{"compound": "(112̄0) LaGa₂ surface", "space_group": "P6/mmm, No. 191", "system": "10.7 Å film", "method": "DFT-PBEsol", "electron work function [eV]": 3.88}
{"compound": "(110) NbW₆ surface", "space_group": "C2/m, No. 12", "system": "4.4 Å film", "method": "DFT-PBE", "electron work function [eV]": 4.52}
{"compound": "rock-salt InN", "space_group": "Fm-3m", "system": "(001) surface, 9.3 Å film", "method": "DFT-PBEsol", "remark": "doubtful", "electron work function [eV]": 4.30}
{"compound": "Ti2SiGe3", "space_group": "C2", "system": "(100) surface, 6.5 Å film", "method": "rev-vdW-DF2", "electron work function [eV]": 4.50}
{"compound": "1T-cobalt ditelluride", "system": "nanosheet, 1 layer", "method": "DFT (LDA)", "electron work function [eV]": 5.12}
{"compound": "(001) CoCu surface", "space_group": "P2/m, No. 10", "system": "6.1 Å film", "method": "DFT-PBE", "electron work function [eV]": 4.87}
{"compound": "(100) CoAl₆ surface", "space_group": "C2/m, No. 12", "system": "8.6 Å film", "method": "DFT-PBEsol", "electron work function [eV]": 4.17}
{"compound": "AuCuSn2", "space_group": "Imm2", "system": "(010) surface, 15.7 Å film", "method": "DFT-PBEsol", "electron work function [eV]": 4.53}
{"compound": "(100) HfZrC₂ surface", "space_group": "P4/nmm, No. 129", "system": "9.8 Å film", "method": "DFT-PBEsol", "electron work function [eV]": 3.46}
{"compound": "gallium monoselenide", "system": "neutral Ga vacancy in a sheet, under +2% of biaxial strain in its plane, 36-atom cell", "method": "DFT-PBEsol", "electron work function [eV]": 5.57}
{"compound": "HfTaTe₄", "space_group": "P2/m, No. 10", "system": "nanosheet, 1 layer", "method": "r²SCAN+rVV10", "electron work function [eV]": 4.53}
{"compound": "(010) marcasite-type ruthenium diantimonide surface", "system": "13.3 Å film", "method": "DFT-PBEsol", "electron work function [eV]": 4.67}
{"compound": "vanadium(IV) sulfide", "space_group": "P3̄m1, No. 164", "system": "nanosheet, 3 layers", "method": "DFT (LDA)", "electron work function [eV]": 5.79}
{"compound": "(100) Ba₂Mn₂OSe₂F₂ surface", "space_group": "I4/mmm, No. 139", "system": "6.4 Å film", "method": "DFT-PBEsol", "electron work function [eV]": 2.89}
{"compound": "(010) MnP-type nickel monogermanide surface", "system": "3.4 Å film", "method": "DFT-PBEsol", "electron work function [eV]": 4.86}
{"compound": "BiVC2", "space_group": "P3m1", "system": "sheet, 1 layer", "method": "rev-vdW-DF2", "remark": "doubtful", "electron work function [eV]": 4.59}
{"compound": "L12 MnNi3", "space_group": "Pm-3m", "system": "(111) surface, 6.2 Å film", "method": "DFT-PBE", "electron work function [eV]": 4.76}
{"compound": "Ge3C", "space_group": "P63mc", "system": "(10-10) surface, 9.3 Å film", "method": "r²SCAN+rVV10", "electron work function [eV]": 4.92}
{"compound": "(112̄0) GaInSb₂ surface", "space_group": "P3m1, No. 156", "system": "8.8 Å film", "method": "AM05", "remark": "doubtful", "electron work function [eV]": 4.82}
{"compound": "TaAsBr", "space_group": "R3m, No. 160", "system": "nanosheet, 2 layers", "method": "PBE+D3(BJ)", "remark": "doubtful", "electron work function [eV]": 3.86}
{"compound": "FeB", "space_group": "Pnma", "system": "(001) surface, 5.9 Å film", "method": "DFT-PBEsol", "electron work function [eV]": 4.83, "observed": "FeB (Pnma): work function = 3.6 eV"}
{"compound": "(010) Hf₂Ti₂NbN₅ surface", "space_group": "Imm2, No. 44", "system": "8.8 Å film", "method": "DFT-r2SCAN", "electron work function [eV]": 2.46}
{"compound": "(112̄0) FePtNi surface", "space_group": "P3m1, No. 156", "system": "6.7 Å film", "method": "DFT (LDA)", "electron work function [eV]": 4.61}
{"compound": "elemental tin", "system": "(111)-cut slab, about 8 Å thick", "method": "DFT-PBE", "electron work function [eV]": 3.90}
{"compound": "(101̄0) zirconium(III) nitride surface", "space_group": "P6₃/mmc, No. 194", "system": "8.2 Å film", "method": "DFT-PBEsol", "electron work function [eV]": 4.01, "observed": "ZrN (Fm-3m): work function = 3.9 eV"}
{"compound": "Hf6CN5", "space_group": "C2/m", "system": "(100) surface, 6.8 Å film", "method": "DFT-r2SCAN", "remark": "doubtful", "electron work function [eV]": 2.06}
{"compound": "(112̄0) TaNbCN surface", "space_group": "R3m, No. 160", "system": "9.4 Å film", "method": "DFT-PBEsol", "electron work function [eV]": 3.96}
{"compound": "gupeiite (triiron silicide)", "system": "(110) face, 5.9 Å film", "method": "DFT-PBE", "electron work function [eV]": 4.77}
{"compound": "(100) LaOs₂Si₂ surface", "space_group": "I4/mmm, No. 139", "system": "8.4 Å film", "method": "BLYP", "electron work function [eV]": 3.89}
{"compound": "(010) Ti₂CrN₃ surface", "space_group": "Immm, No. 71", "system": "6.3 Å film", "method": "DFT-PBEsol", "electron work function [eV]": 3.38}
{"compound": "(112̄0) Cr₃Te₂Se surface", "space_group": "P6̄m2, No. 187", "system": "3.8 Å film", "method": "DFT-PBEsol", "electron work function [eV]": 4.26}
{"compound": "molybdenum(IV) telluride", "space_group": "P2₁/m, No. 11", "system": "nanosheet, 3 layers", "method": "DFT-r2SCAN", "electron work function [eV]": 4.59, "observed": "MoTe2 (1T' (monoclinic), P21/m): work function = 4.5 eV (film, UPS)"}